DFT results

According to PET-OMAD-S (machine-learned potential), V₂GaSi (space group P6₃/mmc, hexagonal) has a compression modulus of 129 GPa. At the BEEF-vdW level, TaSe2 (space group R3m) (at 6 GPa) shows a compression modulus of 78 GPa. Experiment gives TaSe2 (phase not stated) at ambient pressure a bulk modulus of 44 GPa. At the HSE level, SrCd₂YTe₄ (space group P2/m, monoclinic) shows a compression modulus of 37 GPa. At the PET-OMat-S (machine-learned potential) level, AuNi2IO6 (space group R3) (on the lattice of AgNi2IO6) shows a compression modulus of 121 GPa. At the GGA-PBEsol level, Y₂ScInN₄ (space group C2/m, monoclinic) shows a compression modulus of 179 GPa. At the GGA-PBEsol level, Pt₂TeSe₆ (space group P3̄1m, trigonal) (remark: doubtful: differences from other cells or methods may come from unequal k-meshes, smearings or other settings) shows a compression modulus of 58 GPa. According to MACE-MPA-0 (machine-learned potential), NiAlGe (space group F4̄3m, cubic) has a compression modulus of 118 GPa. At the PET-OMat-S (machine-learned potential) level, NiAg₂Cu₂Al₅ (space group Cm, monoclinic) shows a compression modulus of 102 GPa. According to PET-MAD-S 1.6 (machine-learned potential), Rb₂CdPb (space group Cmcm, orthorhombic) has a compression modulus of 11 GPa. At the optB88-vdW level, Nb₃Au (space group Pm3̄n, cubic) shows a compression modulus of 191 GPa. At the SevenNet-l3i5+D3(BJ) (machine-learned potential) level, cubic perovskite barium metasilicate (space group Pm3̄m, cubic) shows a compression modulus of 203 GPa. According to r2SCAN+D3(BJ), molybdenum disulfide (MoS₂) (space group R3̄m, rhombohedral) (with the lattice vectors of NbS₂) has a compression modulus of 29 GPa. As measured, unstrained MoS2 (P63/mmc) has a bulk modulus of 53.4 GPa (powder, energy-dispersive synchrotron XRD in a diamond anvil cell).